Calculated properties

When CaB2HfO6 [R-3c] (-3.6% biaxial strain in the (0001) plane, other dimensions held) is calculated with PBE0+SOC, the theoretical band gap is 7.79 eV. When trigonal TiBaAs₂O₈ [No. 147] is calculated with SCAN (remark: doubtful: it includes the strain energy of another functional's geometry), the formation energy is -2.32 eV per atom. Experimentally, unstrained Bi4O7 (P-1) has a band gap of 1.82 eV (powder, UV-vis diffuse reflectance). We ran GW (G₀W₀@r2SCAN) on triclinic bismuth oxide Bi₄O₇ [No. 2] (biaxially strained by +2% in the (001) plane, cell otherwise fixed) and found that its theoretical smallest direct gap is 2.578 eV. We ran LDA (VWN) on trigonal MoHfS₃Te [No. 156] (at p = 3 GPa) and found that its density of states within about 0.2 eV of the Fermi level is 0.645 states/eV per atom.